Calculated properties

Crystal, Space group, Theory, Result, expt.
H5O2F, P21212, DFT-r2SCAN, theoretical lowest direct bandgap 7.10 eV, -
AuO2Tl, "Cmcm, No. 63", DFT-HSE06, theoretical lowest direct bandgap 2.69 eV, -
ClF3Si2, "Cm, No. 8", DFT-HSE06, theoretical lowest direct bandgap 3.09 eV, -
BeBr4Ca, "Cmcm, No. 63", DFT-HSE06, theoretical lowest direct bandgap 5.16 eV, -
FeNiP4, "P2_1, No. 4", DFT-HSE06, theoretical lowest direct bandgap 1.02 eV, -
Mg(IO3)2, P21, DFT-HSE06, theoretical lowest direct bandgap 5.17 eV; theoretical SOC-corrected band gap 5.10 eV; density 4.48 g/cc; ΔE vs. competing phases -120 meV/atom, -
HgIn2S4, Fd-3m, DFT-HSE06, theoretical lowest direct bandgap 1.72 eV; density 5.69 g/cc; ΔE vs. competing phases -34 meV/atom, "smallest direct gap = 1.75 eV (optical reflection), density = 5.815 g/cm³ (spinel, X-ray density)"
F4H2K2Si, "Imm2, No. 44", DFT-HSE06, theoretical lowest direct bandgap 7.45 eV, -